Computed values

## CeLaCo2Si2 [P4mm, No. 99]
r²SCAN results
net spin moment: 0.26 Bohr magnetons per atom

## AgMnF3 [R-3, No. 148]
r²SCAN results
net spin moment: 0.00 Bohr magnetons per atom

## FePdPtNi [Pmmm, No. 47]
GGA-PBEsol results
net spin moment: 1.16 Bohr magnetons per atom

## MnCoNi2B2 [Fmm2, No. 42]
rVV10 results
net spin moment: 0.45 Bohr magnetons per atom

## CrGa4 [C2/m], +2% biaxial strain in the (001) plane, other dimensions held
GGA-PBE results
net spin moment: 0.00 Bohr magnetons per atom

## Mn2FeAs3 [Pm]
GGA-PBE results
net spin moment: 0.64 Bohr magnetons per atom

## MnFeNi6 [P4/mmm, No. 123]
r²SCAN results
net spin moment: 1.36 Bohr magnetons per atom

## Li4MnF7 [F-43m, No. 216]
GGA-PBEsol results
net spin moment: 0.33 Bohr magnetons per atom

## Mn2AuZn [P4/mmm, No. 123]
GGA-PBEsol results
net spin moment: 0.00 Bohr magnetons per atom

## CdMn2O4 [Fddd, No. 70]
GGA-PBE results
net spin moment: 0.00 Bohr magnetons per atom

## RuNbO4 [Cmmm, No. 65], at 10 GPa
GGA-PBE results
net spin moment: 0.07 Bohr magnetons per atom

## Ti3Co3Ge2Si [P-62m, No. 189]
r²SCAN results
net spin moment: 0.12 Bohr magnetons per atom

## Sr4Mn6MoO16 [I-43m, No. 217]
r²SCAN results
net spin moment: 0.89 Bohr magnetons per atom

## Fe4PtNi3 [Cmmm, No. 65], +1% uniaxial strain along [010]
GGA-PBE results
net spin moment: 1.63 Bohr magnetons per atom

## NiFe [Pmm2, No. 25]
GGA-PBEsol results
net spin moment: 1.59 Bohr magnetons per atom
experiment: Fe0.5Ni0.5 (alloy, Fm-3m): saturation moment per atom 1.65 μB (magnetisation)

## Mn2PdZn [P4/mmm]
WC results
net spin moment: 0.00 Bohr magnetons per atom

## NbV3O8 [Cm, No. 8]
HSE03 results
net spin moment: 0.33 Bohr magnetons per atom

## RuNi2Cu [Cmmm], on the lattice of CoNi2Cu
GGA-PBEsol results
remark: doubtful
net spin moment: 0.00 Bohr magnetons per atom

## FeB-type MnB [Pnma]
GGA-PBE results
net spin moment: 0.89 Bohr magnetons per atom
experiment: saturation moment per atom 0.96 μB (0 K)

## 2H-BaMnO3 [P63/mmc, No. 194]
r²SCAN results
net spin moment: 0.60 Bohr magnetons per atom

## Cr4MnFeB4 [P4/m, No. 83], +1.5% uniaxial strain along [001]
LDA results
net spin moment: 0.24 Bohr magnetons per atom

## NaTlMnO2 [P21/c, No. 14]
r²SCAN results
net spin moment: 0.00 Bohr magnetons per atom

## TbCdAs [P-6m2, No. 187], on the lattice of TbInAs
LDA results
net spin moment: 2.14 Bohr magnetons per atom

## Mn2PBr [P3m1, No. 156]
GGA-PBE results
remark: not the ground state
net spin moment: 1.76 Bohr magnetons per atom

## CoFe [Pm-3m, No. 221]
GGA-PBEsol results
net spin moment: 2.21 Bohr magnetons per atom
experiment: saturation moment per atom 2.5 μB (ordered CsCl type, 298 K, atomically ordered, approximate value)

## LaFeO2S [P4/mmm, No. 123]
LAK results
net spin moment: 0.89 Bohr magnetons per atom

## BiVBr6, 2D sheet
r²SCAN results
net spin moment: 0.25 Bohr magnetons per atom

## NiP2F12 [I-42d, No. 122]
r²SCAN results
net spin moment: 0.13 Bohr magnetons per atom

## ramsdellite MnO2 [Pnma], -3% biaxial strain in the (001) plane
GGA-PBE results
net spin moment: 0.00 Bohr magnetons per atom

## full-Heusler MnNi2Ge, at 2.5 GPa
GGA-PBE results
net spin moment: 0.97 Bohr magnetons per atom

## RuWO5 [I4mm, No. 107]
vdW-DF-C09 results
net spin moment: 0.01 Bohr magnetons per atom

## Ni3Pd [Fm-3m, No. 225], at 5 GPa
LDA results
net spin moment: 0.41 Bohr magnetons per atom
experiment: Ni0.75Pd0.25 (alloy, Fm-3m) at ambient pressure: saturation moment per atom 0.59 μB